Computed values

| compound | symmetry | case | experiment | theory | remark | result |
|---|---|---|---|---|---|---|
| GeSi₃C₃Sn | No. 156 | Sb_Ge, 1 of 4 replaced | - | PBEsol+D3(BJ) | - | electronic DOS in a window of about ±0.4 eV centered on the Fermi energy 0.183 states/eV per atom |
| Bi₂Te₃ | No. 166 | nanosheet, 3-layer | Bi2Te3 (rhombohedral tetradymite, R-3m): band gap = 0.14 eV (film, 10 layers, 300 K, ARPES) | HSE06@PBE | - | computed VBM–CBM gap 0.7 eV |
| CoB(010) surface | No. 62 | film thickness 9.1 Å | - | LDA | - | work function φ 5.6 eV |
| ordered Ga₀.₇₅Al₀.₂₅P₀.₅As₀.₅ | No. 160 | neutral Pᵢ, 32-atom supercell, referenced to the pure elements | - | MACE-MPA-0 (machine-learned potential) | - | formation enthalpy 2.7 eV |
| ordered YAl₁.₅In₀.₅N₃ | No. 12 | - | - | r2SCAN+rVV10 | doubtful: it includes the strain energy of another functional's geometry | E_f -1.3 eV atom⁻¹ |
| ordered Na₀.₅Li₀.₅Ta₀.₅Nb₀.₅O₃ | No. 5 | neutral V_O (site 3 of 3), cell size N_atoms = 30 | - | PBE | - | avg. 1NN radial relaxation around the defect (+ outward, − inward) 0.088 Å; largest host-atom relaxation distance 0.237 Å |
| ordered Al₀.₇₅In₀.₂₅ | No. 139 | Pb_Al (site 2 of 2), 1 of 24 replaced | - | rev-vdW-DF2 | - | electronic DOS in a window of about ±0.4 eV centered on the Fermi energy 0.464 states/eV per atom |
| Ti₄C₃N(112̄0) surface | No. 166 | film thickness 4.5 Å | - | PBE | - | work function φ 3.7 eV |
| W₂NbS₆ | - | nanosheet | - | r²SCAN | - | a 3.250 Å; unit cell dimension b 16.91 Å; distance between the outermost atomic planes 3.116 Å |
| NiCo₂(0001) surface | No. 164 | film thickness 18.0 Å | - | r²SCAN | - | magnetization M 1.4 μ_B/atom |
| alpha-PbO2-type SnO2 | Pbcn | - | SnO2 (Pbcn): band gap = 3.74 eV (film, optical transmission) | PBEsol | - | computed VBM–CBM gap 1.2 eV |
| GeS₂ | No. 122 | - | GeS2 (phase not stated): band gap = 3.4 eV | RPBE | - | computed max. energy gap near EF 2.614 eV; computed energy gap between occupied and unoccupied states 2.614 eV |
| Al | Fm-3m | - | volume = 16.60 Å³/atom (diffraction) | MACE-MPA-0 (machine-learned potential) | - | cell volume per atom 16 Å3/atom |
| Hf4NiP | P4/mcc | (101) surface, 8.0 Å film | - | optB86b-vdW | - | work function φ 3.8 eV |
| SnSi₂O₆ | No. 5 | - | - | MACE-MPA-0 (machine-learned potential) | - | E_mix (ref. SiO₂ and SnO₂, both P3221) 5.022 meV per atom |
| PbGeCSi | No. 160 | P_C, 25% P substitution | - | AM05 | - | electronic DOS in a window of about ±0.4 eV centered on the Fermi energy 0.189 states/eV per atom |
| LaSbTe(100) surface | No. 129 | film thickness 6.6 Å | - | PBEsol | doubtful | electronic DOS in a window of about ±0.2 eV centered on the Fermi energy 0.829 states/eV per atom |
| SnGe | P63mc | (10-10) surface, 3.7 Å film, hydrogen-capped | - | PBE+D3 | - | computed direct gap Eg,dir 1.307 eV |
| ordered Ba₀.₅Sr₀.₅Hf₀.₅Zr₀.₅O₃ | No. 8 | - | - | LDA | doubtful: it includes the strain energy of another functional's geometry | E_mix (ref. BaSrHf₂O₆ and BaSrZr₂O₆, both Imm2) 0.135 meV per atom |
| RuMo | R-3m | (11-20) surface, 6.9 Å film | - | PBE | - | electronic DOS in a window of about ±0.2 eV centered on the Fermi energy 1.199 states/eV per atom |
| NbTiGe₂Si₂(110) surface | No. 22 | film thickness 4.2 Å | - | PBEsol | - | electronic DOS in a window of about ±0.2 eV centered on the Fermi energy 0.476 states/eV per atom |
| wurtzite ZnTe | P63mc | (11-20) surface, 8.6 Å film | ZnTe (F-43m): surface energy = 0.56 J/m² ((110) face, fracture energy, fracture experiments) | PET-OMat-S (machine-learned potential) | - | surface energy 0.2 J/m² |
| ordered Ge₀.₅SiSn₀.₅C | No. 8 | - | - | PET-OMAD-S (machine-learned potential) | - | E_f 0.3 eV atom⁻¹ |
| ordered Ga₀.₅Al₀.₅Sb | No. 160 | neutral V_Sb (next to 1 Al and 3 Ga), 28-atom supercell, referenced to the pure elements | - | SevenNet-0 (machine-learned potential) | - | formation enthalpy 2.1 eV |
| Ge₂HfSiN₄O₂ | No. 1 | - | - | SCAN | doubtful: it includes the strain energy of another functional's geometry | E_mix (ref. GeSiN₂O and GeHfN₂O, both Cm) 26.02 meV per atom |
| ZrLaBr₂ | No. 160 | nanosheet, layer number N = 1 | - | PBE+D3(BJ) | - | E_f -1.0 eV atom⁻¹ |
| HfY₂SiO₇ | No. 8 | - | - | HSE06@PBE | - | computed VBM–CBM gap 6.5 eV |
| ordered W₀.₅Mo₀.₅Se₀.₂₅S₀.₂₅Te₁.₅ | No. 8 | - | - | SCAN | doubtful: it includes the strain energy of another functional's geometry | E_f -0.3 eV atom⁻¹ |
| MnPbO₄ | No. 65 | in-plane biaxial strain of -1.2%, (001)-oriented, i.e. {001} in the tetragonal setting | - | PBE | - | largest atomic spin magnetic moment 2.462 μ_B |
| BiRb₃ | - | slab cut parallel to the (0001) plane, thickness ≈ 12 Å | - | PBE | - | a 6.537 Å; average nearest-neighbor distance 3.839 Å; distance between the outermost atomic planes 9.675 Å |
| NbW2CrP2 | P4mm | - | - | PBE | - | K0 185 GPa |
| ordered Sn₀.₁Ge₀.₇Si₀.₂ | No. 8 | neutral Ge_Sn, 40-atom supercell, referenced to the pure elements | - | r²SCAN | - | formation enthalpy -0.4 eV |